monoclinic La<sub>4</sub>PtS<sub>7</sub> (#12) was studied in DFT (r2SCAN), where its interband imaginary permittivity ε″ at 3 eV equals 2.9 and its interband imaginary permittivity ε″ at 5 eV equals 8.0.

monoclinic C<sub>5</sub>H<sub>10</sub>N<sub>2</sub>O<sub>6</sub> (#4) was studied in r2SCAN with spin–orbit coupling, where its VB spin splitting equals 0.00 meV and its spin-orbit-induced spin splitting in the conduction band equals 0.00 meV.

Within r2SCAN+rVV10, triclinic C<sub>18</sub>H<sub>4</sub>F<sub>4</sub>N<sub>4</sub>S<sub>4</sub> (#2) is found to have a nearest-neighbour bond length d(C–H) of 1.08 angstrom, a nearest-neighbour bond length d(C–N) of 1.30 angstrom, a nearest-neighbour bond length d(C–F) of 1.34 angstrom, a nearest-neighbour spacing d(C–C) of 1.35 angstrom and a nearest-neighbour bond length d(C–S) of 1.74 angstrom.

Within DFT (r2SCAN), orthorhombic Ca<sub>2</sub>NiPdSn<sub>4</sub> (#38) is found to have a per-atom electron population of the occupied Sn(5p) states of 3.0 and an occupied Sn 5p band centre relative to E<sub>F</sub> of -3.12 eV.

SrNiZn (C2/m) was studied in DFT (r2SCAN), where its per-atom electron population of the occupied Ni(3d) states equals 9.1, its occupied Ni 3d band centre relative to E<sub>F</sub> equals -1.58 eV, its per-atom electron population of the occupied Zn(3d) states equals 10 and its occupied Zn 3d band centre relative to E<sub>F</sub> equals -7.32 eV.

monoclinic ScTe<sub>4</sub>Ti (#10) was studied in r2SCAN+rVV10, where its interband imaginary permittivity ε″ at 0.5 eV equals 21, its interband imaginary permittivity ε″ at 0.75 eV equals 11, its interband imaginary permittivity ε″ at 1 eV equals 11, its interband imaginary permittivity ε″ at 1.25 eV equals 17, its interband imaginary permittivity ε″ at 1.5 eV equals 15 and its interband imaginary permittivity ε″ at 2 eV equals 9.6.

trigonal As<sub>2</sub>CeO<sub>8</sub>Rb<sub>3</sub> (#164) was studied in r2SCAN+U, where its energy separation to the next valence band of the same spin equals 2.50 eV and its splitting between the highest spin-up and highest spin-down valence states equals 2.50 eV.

Within r2SCAN+rVV10, triclinic Ag<sub>5</sub>AsSe<sub>4</sub> (#1) is found to have an energy offset between the first and second valence bands of 0.37 eV.

When C2Cr3 (Pnma) is measured, the volume is 9.02 Å³/atom (diffraction). Within DFT (r2SCAN), rhombohedral C<sub>2</sub>Cr<sub>3</sub> (#167) is found to have a V/N of 10 Å3/atom.

orthorhombic BiCa<sub>2</sub>SbZn (#59) was studied in r2SCAN+rVV10, where its V/N equals 29 Å3/atom.

orthorhombic AlNi<sub>14</sub>Pt (#38) was studied in DFT (r2SCAN), where its nearest-neighbour spacing d(Ni–Ni) equals 2.44 angstrom and its nearest-neighbour bond length d(Pt–Al) equals 2.49 angstrom.

triclinic FeN<sub>2</sub>Sr<sub>2</sub> (#2) was studied in DFT (r2SCAN), where its shear modulus G equals 33.4 GPa, its Young modulus equals 87.1 GPa, its Poisson ratio equals 0.30, its crystallographic density D<sub>x</sub> equals 4.65 g/cm^3, its bulk modulus equals 73.5 GPa and its universal anisotropy index A^U equals 0.34.